Simulation summary

Compound, Symmetry, System, measured, Functional, Remark, Result
VSnTe4, P3m1, -, -, r²SCAN, -, density of states N(E) averaged over approximately E_F ± 0.2 eV 0.650 states/eV per atom; spin polarization ratio near the Fermi energy 53.97 %; largest local magnetic moment (spin contribution) 1.895 μ_B
Cu6SnGe, Pmm2, uniaxial strain ∥ [010]: +1.6%, -, GGA-PBE, -, density of states N(E) averaged over approximately E_F ± 0.2 eV 0.262 states/eV per atom; strain-induced change in total energy 0.722 meV atom⁻¹; stress along the uniaxial loading direction (positive for tension) 1.021 GPa
ReRu, P3m1, (0001) in-plane biaxial strain of +1.5%, -, GGA-PBEsol, -, density of states N(E) averaged over approximately E_F ± 0.2 eV 0.759 states/eV per atom; strain-induced change in total energy 13.50 meV atom⁻¹; average in-plane stress (tensile positive) 10.24 GPa
LuYTi2O6, P4/mmm, -, -, GGA-PBE, -, density of states N(E) averaged over approximately E_F ± 0.2 eV 0.393 states/eV per atom
Ti2TaVSi4, Pmm2, -, -, GGA-PBE, -, density of states N(E) averaged over approximately E_F ± 0.2 eV 0.615 states/eV per atom
PbCdSSe, Pmm2, -, -, GGA-PBE, doubtful, density of states N(E) averaged over approximately E_F ± 0.2 eV 0.048 states/eV per atom
γ-TiAl, P4/mmm, -, "TiAl (γ, P4/mmm): shear modulus = 70.1 GPa, Young's modulus = 175 GPa, Poisson's ratio = 0.238", GGA-PBEsol, -, density of states N(E) averaged over approximately E_F ± 0.2 eV 0.900 states/eV per atom; Fermi velocity averaged over the Fermi surface 3.726 10⁵ m/s; VRH shear modulus G 70.19 GPa; E_Hill 175.6 GPa; Poisson's ratio (Hill) 0.251; longitudinal sound velocity v_l (polycrystalline) 7.351 km/s
Nb, Im-3m, -, -, r²SCAN, -, density of states N(E) averaged over approximately E_F ± 0.2 eV 1.458 states/eV per atom; Fermi velocity averaged over the Fermi surface 5.830 10⁵ m/s
ZnTiNSb, P3m1, -, -, GGA-PBE, -, density of states N(E) averaged over approximately E_F ± 0.2 eV 0.559 states/eV per atom; Fermi velocity averaged over the Fermi surface 2.387 10⁵ m/s
AgAl3, Cmmm, -, -, r²SCAN+rVV10, -, density of states N(E) averaged over approximately E_F ± 0.2 eV 0.335 states/eV per atom
PbSi3, P-4m2, lattice parameters set to GeSi3 values, -, GGA-PBEsol, -, density of states N(E) averaged over approximately E_F ± 0.2 eV 0.081 states/eV per atom
CuRu3Al2, P-3m1, lattice parameters set to NbRu3Al2 values, -, GGA-PBE, -, density of states N(E) averaged over approximately E_F ± 0.2 eV 1.244 states/eV per atom; direction-averaged Drude plasma frequency 4.448 eV; ab-plane unscreened plasma frequency 4.695 eV; Drude plasma energy ħω_p along the c axis 3.907 eV; mean ρ_0 × λ over crystal directions 7.824 10⁻¹⁶ Ω m²; basal-plane resistivity scaling figure of merit (ρ_0λ) 7.153 10⁻¹⁶ Ω m²
LiTl3Ga3Bi, P4mm, -, -, PBE+D3, doubtful, density of states N(E) averaged over approximately E_F ± 0.2 eV 0.261 states/eV per atom
Ti2SiGe, C2/m, (001) in-plane biaxial strain of +2.4%, -, GGA-PBE, -, density of states N(E) averaged over approximately E_F ± 0.2 eV 0.558 states/eV per atom; average in-plane stress (tensile positive) 3.219 GPa
L12 Fe3Ga, -, uniaxial strain ∥ [001]: +3%, unstrained Fe3Ga (Fm-3m): ordered moment = 2.5 μB (for Fe), WC, -, density of states N(E) averaged over approximately E_F ± 0.2 eV 0.538 states/eV per atom; Fermi velocity averaged over the Fermi surface 2.648 10⁵ m/s; spin polarization ratio near the Fermi energy -10.16 %; largest local magnetic moment (spin contribution) 2.346 μ_B
PdAgAl4, R-3m, at 7.5 GPa, -, LDA, -, density of states N(E) averaged over approximately E_F ± 0.2 eV 0.333 states/eV per atom
Ti2Ga2SnGe, P4mm, -, -, r²SCAN+rVV10, -, density of states N(E) averaged over approximately E_F ± 0.2 eV 0.585 states/eV per atom
Hf3VWC5, R3m, on the lattice of Ti3VWC5, -, GGA-PBEsol, -, density of states N(E) averaged over approximately E_F ± 0.2 eV 0.283 states/eV per atom
LaMn2Si2, I4/mmm, -, "ordered moment = 2.4 μB (for Mn, 2 K, neutron diffraction)", LAK, -, density of states N(E) averaged over approximately E_F ± 0.2 eV 0.593 states/eV per atom; spin polarization ratio near the Fermi energy -40.99 %; largest local magnetic moment (spin contribution) 2.474 μ_B
Ta2Si3C3Sn2, R3m, on the lattice of Ge2Si3C3Sn2, -, LDA, -, density of states N(E) averaged over approximately E_F ± 0.2 eV 0.604 states/eV per atom
TaNbCN, P3m1, "+2.4% equibiaxial strain in (11-20), other strain components zero", -, GGA-PBEsol, -, density of states N(E) averaged over approximately E_F ± 0.2 eV 0.631 states/eV per atom; strain-induced change in total energy 24.89 meV atom⁻¹; average in-plane stress (tensile positive) 12.11 GPa
FeNbSe4, P-6m2, (0001) in-plane biaxial strain of -2.4%, -, LDA, -, density of states N(E) averaged over approximately E_F ± 0.2 eV 0.717 states/eV per atom; spin polarization ratio near the Fermi energy -8.41 %; largest local magnetic moment (spin contribution) 1.498 μ_B
Ti2GaAl, Pmmm, -1% biaxial strain in the (001) plane, -, LAK, -, density of states N(E) averaged over approximately E_F ± 0.2 eV 0.681 states/eV per atom
CsCl-type ScCd, -, -, -, r²SCAN, -, density of states N(E) averaged over approximately E_F ± 0.2 eV 0.835 states/eV per atom; Fermi velocity averaged over the Fermi surface 4.156 10⁵ m/s; VRH shear modulus G 37.03 GPa; E_Hill 95.03 GPa; single-crystal elastic constant C11 95.05 GPa; single-crystal elastic constant C12 62.08 GPa
L10 MnGa, -, -, -, PW91, -, density of states N(E) averaged over approximately E_F ± 0.2 eV 0.472 states/eV per atom; Fermi velocity averaged over the Fermi surface 5.228 10⁵ m/s; spin polarization ratio near the Fermi energy -27.61 %; largest local magnetic moment (spin contribution) 2.465 μ_B
Hf2InC MAX phase, -, -, -, GGA-PBEsol, -, density of states N(E) averaged over approximately E_F ± 0.2 eV 0.250 states/eV per atom
PdNi3Ge2Si2, Pm, (010) in-plane biaxial strain of -1.5%, -, LDA, -, density of states N(E) averaged over approximately E_F ± 0.2 eV 0.287 states/eV per atom
In3Cu3Sb2, Pmm2, -, -, GGA-PBE, -, density of states N(E) averaged over approximately E_F ± 0.2 eV 0.432 states/eV per atom
anti-ThCr2Si2-type Er2BiO2, -, -, -, rSCAN, doubtful, density of states N(E) averaged over approximately E_F ± 0.2 eV 1.978 states/eV per atom
Hg2Sn2SeTe3, P4/mmm, -, -, WC, -, density of states N(E) averaged over approximately E_F ± 0.2 eV 0.339 states/eV per atom
Zr6GaSn, P-6m2, -, -, GGA-PBE, doubtful, density of states N(E) averaged over approximately E_F ± 0.2 eV 0.652 states/eV per atom
FePtSb, P-62m, at a pressure of 2 GPa, -, GGA-PBE, -, density of states N(E) averaged over approximately E_F ± 0.2 eV 1.097 states/eV per atom; spin polarization ratio near the Fermi energy -55.57 %; largest local magnetic moment (spin contribution) 2.592 μ_B